Computed values

When a (0001) slab of C40 chromium disilicide in P6_222 (6.3 Å film) is calculated with DFT (PBEsol) (remark: doubtful), the work function φ is 4.34 eV. Experimentally, CrSi2 (C40, P6222) has a work function of 3.9 eV. When a (110) slab of zinc-blende aluminium antimonide (10.9 Å film) is calculated with DFT (PBEsol), the nearest-neighbor distance averaged over all atoms is 2.652 Å, the extent of the slab's atomic coordinates along the surface normal is 9.211 Å and the minimum atomic pair distance r_min is 2.631 Å. When Cu substituting for Cd in ZnCdGeSiO6 in R3 (1 in 4) is calculated with HSE06 hybrid DFT (remark: doubtful), the calculated largest gap near EF is 2.961 eV. When a (10-10) slab of LiMgP in P-62m (11.3 Å film) is calculated with HSE06@PBE, the valence band maximum below the vacuum level is 4.24 eV. When Ga2InAlO6 in R3 is calculated with r2SCAN meta-GGA (remark: doubtful), the hole effective mass (harmonic mean over directions) is 1.602 m_0. We ran HSE06@PBE on stishovite (silicon dioxide) in P4_2/mnm and found that its calculated bandgap energy is 7.16 eV. As measured, it has an optical gap of 8.75 eV (single crystal, 290 K, optical absorption threshold). When the (101) surface of L10 AuAg in P4/mmm (9.6 Å film) is calculated with PW91, the work function φ is 4.91 eV. We ran LDA+SOC on a two-dimensional structure of ε-gallium(II) selenide (4 layers) and found that its valence band maximum below the vacuum level is 5.38 eV. As measured, GaSe (P-6m2) has an ionisation energy of 5.4 eV (ultraviolet photoemission in ultrahigh vacuum). When TiGe2O6 in C2 is calculated with r2SCAN meta-GGA, the electron effective mass is 1.71 m_0. When CuPt-ordered Ga2AsSb is calculated with PET-OMat-S (machine-learned potential), the V/N is 26.9 Å³/atom. When TiSi2O6 in C222 is calculated with MACE-MPA-0 (machine-learned potential), the V/N is 15.9 Å³/atom. We ran DFT (PBEsol) on a substitutional Ge impurity at the Al site (Ge_Al) (site 2 of 2) in D022 niobium trialuminide (1 in 27) and found that its lattice parameter a is 3.825 Å, its c-axis length is 8.545 Å, its avg. dopant–NN distance (12 neighbors) is 2.823 Å and its change in cell volume per atom is -0.191 %. When a neutral vacant Si site (Va_Si) (site 2 of 5) in Sn3Si5 in R3m (32-atom cell, Si-rich) is calculated with PET-OMat-S (machine-learned potential), the E_form is 1.74 eV. We ran DFT-LDA on B substituting for C (site 1 of 2) in Ti5Al2C3 in R-3m (11.1% B) and found that its density of electronic states g(E) within roughly 0.4 eV on either side of the Fermi level is 0.387 states/eV per atom. When the (001) surface of Ru2Al3 in I4/mmm (7.1 Å film) is calculated with DFT (PBE) (remark: doubtful: it includes the strain energy of another functional's geometry), the surface energy per unit area is 1.36 J/m². We ran r2SCAN meta-GGA on a neutral vacant Cs site (Va_Cs) in HgCs2GeCl6 in Amm2 (30-atom cell) and found that its density of electronic states g(E) within roughly 0.4 eV on either side of the Fermi level is 0.095 states/eV per atom. When a neutral N interstitial (N_i) in Al4InN5 in R-3m (40-atom cell) is calculated with mBJ, the calculated largest gap near EF is 2.658 eV and the calculated electronic gap between occupied and empty levels is 0.000 eV. Experiment gives Al0.8In0.2N (alloy, P63mc) a band gap of 4.44 eV (film, in the basal plane, 300 K, spectroscopic ellipsometry). When a substitutional As impurity at the O site (As_O) in CaSrO2 in R-3m (1 in 14) is calculated with PBE+D3(BJ) (remark: doubtful: it includes the strain energy of another functional's geometry), the substitution energy E_sub is 7.02 eV. We ran PBE+D3(BJ) on a substitutional Zn impurity at the Ga site (Zn_Ga) in GaIn3Se4 in P3m1 (1 in 4) (remark: doubtful: the moment doesn't fit the electron count, so bands are partly filled on this k-mesh) and found that its total spin magnetic moment of the cell is 0.555 μ_B and its largest local spin magnetic moment μ_spin is 0.032 μ_B. When a neutral interstitial N atom (N_i) in Cu (copper) in Fm-3m (27-atom cell) is calculated with r2SCAN meta-GGA, the density of electronic states g(E) within roughly 0.4 eV on either side of the Fermi level is 0.303 states/eV per atom. When a two-dimensional structure of GaIn3Te4 in Pm (3 layers) is calculated with HSE06@PBE (remark: doubtful), the valence band maximum below the vacuum level is 5.18 eV. When the (001) surface of KO4I in I41/a (6.5 Å film) is calculated with PBE0@PBE, the calculated bandgap energy is 5.49 eV. We ran r2SCAN meta-GGA on GaAlN2 in Pmc21 (remark: doubtful: it includes the strain energy of another functional's geometry) and found that its formation energy from the elements is -1.18 eV/atom. When α-tantalum metal is calculated with DFT (PBE), the lattice parameter a is 3.317 Å. Experimentally, it has a = 3.303 Å (body-centered cubic, 293 K). We ran PBE+D3(BJ) on a two-dimensional structure of VHf2S6 in C2/m (2 layers) and found that its magnetic moment per atom is 0.11 μ_B/atom. We ran PET-OMat-S (machine-learned potential) on MoO3 (molybdic oxide) in P4/nmm and found that its V/N is 14.6 Å³/atom. When MoO3 (Pnma) is measured, the volume is 12.68 Å³/atom (293 K, diffraction). We ran r2SCAN meta-GGA on a (0001) slab of Co2Fe3 (about 8 Å thick ({111} on the underlying cubic axes), with Ni for the outermost Co) and found that its density of electronic states g(E) within roughly 0.2 eV on either side of the Fermi level is 0.702 states/eV per atom, its electron spin polarization in an energy window around EF is -57.43 % and its largest local spin magnetic moment μ_spin is 3.016 μ_B. When MgCdSe2 in Pmc2_1 is calculated with DFT (PBEsol), the B0 is 50 GPa. We ran HSE03 on a (010) slab of Ga3InAl2Sb6 in Cm (19.7 Å film) and found that its electron affinity (EA) is 3.90 eV. When a neutral Mg-on-Si antisite in chalcopyrite MgSiAs2 in I-42d (32-atom cell) is calculated with LAK (remark: doubtful), the total spin magnetic moment of the cell is 1.926 μ_B. When PtIrSi2 in P2_1/m is calculated with DFT (PBEsol), the minimum atomic pair distance r_min is 2.395 Å. When a (001) slab of gamma-nickel (5.2 Å film) is calculated with DFT (PBEsol), the density of electronic states g(E) within roughly 0.2 eV on either side of the Fermi level is 1.617 states/eV per atom, the electron spin polarization in an energy window around EF is -76.71 % and the largest local spin magnetic moment μ_spin is 0.736 μ_B.